Formula  Symmetry  System  experiment  Theory  Remark  Result
CsRhSn4(001) surface  I4/mcm, No. 140  -  -  PBE  -  specific surface energy 0.21 J/m²
Ta2MoSn(311) surface  Fm-3m, No. 225  -  -  r2SCAN+rVV10  -  specific surface energy 1.82 J/m²
V7Fe14Ga3Ge4  Immm, No. 71  -  -  r2SCAN  -  formation energy -0.16 eV atom⁻¹
RbCaI3  Pnma  -  -  r2SCAN+rVV10  -  formation energy -1.82 eV atom⁻¹
Ba2Rh  Fm-3m  (311) surface  -  r2SCAN+rVV10  -  specific surface energy 0.59 J/m²
bismuth sulfochloride (BiSCl)  P-3m1, No. 164  -  BiSCl (Pnma): density = 6.04 g/cm³ (298 K, X-ray)  r2SCAN+rVV10  -  ρ 5.46 g/cm3; decomposition energy ΔEd (compound minus competing phases) 54 meV per atom; cohesive energy 3.09 eV atom⁻¹
Nb5AuSb2  P-4m2  -  -  PBEsol  -  ρ 10.34 g/cm3; density of states at the Fermi energy 0.61 per eV per atom
TiOs2Ga2  I4/mmm  -  -  r2SCAN  -  volume per atom 14.2 Å³ per atom
lithium scandium bromide (Li3ScBr6)  C2, No. 5  -  -  r2SCAN  -  volume per atom 25.1 Å³ per atom
Si with 9×10¹⁴ cm⁻³ B at +0.6% strain  -  -  -  VASP (PBEsol)  -  dopant ionisation energy 32.9 meV; RMS radius 3.15 nm; dopant freeze-out temperature 65.2 K
Li2Er8H8S9  P63/mmc, No. 194  -  -  HSE06  4f levels left out  calculated band gap 2.42 eV
GaTeCl  Pnnm  (010) surface, against: Si  -  band alignment (HSE06, as a correction to r2SCAN+rVV10)  -  electron barrier height Φe from Si at the most stable surface calculated with HSE06 0.33 eV; hole barrier height from Si (HSE06, most stable facet) 1.56 eV; HSE06 limiting injection barrier from Si 0.33 eV
zirconium nitride chloride (ZrNCl)  P-3m1, No. 164  -  ZrNCl (R-3m): volume = 17.29 Å³/atom (diffraction)  r2SCAN+D4  -  volume per atom 19.9 Å³ per atom
beta-gallium selenide(0001) surface  -  -  GaSe (P-6m2): ionisation energy = 5.4 eV (ultraviolet photoemission in ultrahigh vacuum)  r2SCAN+rVV10  -  IP 5.73 eV
GaAs doped to 10^18.8 cm⁻³ with beryllium and grown at 400 °C with the anion chemical potential a fraction 0.6 of the way from the anion-poor to the anion-rich limit  -  -  -  VASP (PBEsol with hybrid band edges)  -  log10 hole carrier concentration (cm-3) 18.80; dopant supersaturation -0.0874 eV
dolomite-type barium titanium borate  R-3, No. 148  -  -  r2SCAN  -  formation energy -3.05 eV atom⁻¹
Cu2O, doped with 10^18 cm⁻³ K, grown at 950 °C with anion share 0 and 10^−1 bar of hydrogen, annealed at 400 °C  -  -  -  Ours   (r2SCAN)  hydrogen from H2 or its compound with the anion, whichever gives it the lower chemical potential  acceptor level above the valence band maximum 0.145 eV; log10(compensating charge concentration [cm^-3]) 16.54
hexagonal InGaO3  -  -  InGaO3 (β-Ga2O3 type, C2/m): band gap = 3.3 eV (approximate)  r2SCAN  -  calculated band gap 2.22 eV
Ac8(AsO3)7(AsO4)  Pm, No. 6  -  -  GW (G0W0@r2SCAN)  -  calculated band gap 5.13 eV
Pt2Pb3(0001) surface  P63/mmc, No. 194  -  -  PET-MAD (on structures that it relaxed, not DFT)  -  dissociative adsorption barrier of gas-phase H2S (MLIP, on MLIP-relaxed structures) 0.00 eV; activation energy for H2S* dissociation (ML potential energies and geometries) 0.14 eV
Si: the Si(001) surface with 3 O and 1 H added, structure ead46a  -  -  -  Ours   (PBEsol)  -  energy relative to the initial configuration -0.35 eV
Ti3Mo2Ga2C4  R-3m, No. 166  -  -  r2SCAN  -  volume per atom 12.0 Å³ per atom
rock-salt HfN  Fm-3m  compare: structure  volume = 11.53 Å³/atom (diffraction), formation enthalpy = -374 kJ/mol, or -1.94 eV/atom (298 K)  LDA  -  volume V calculated within the local density approximation (LDA) 11.15 Å³ per atom; E_form calculated within the LDA -2.106 eV atom⁻¹
NaHf4P5  R-3m, No. 166  -  -  r2SCAN  -  magnetic moment 0.00 μB/atom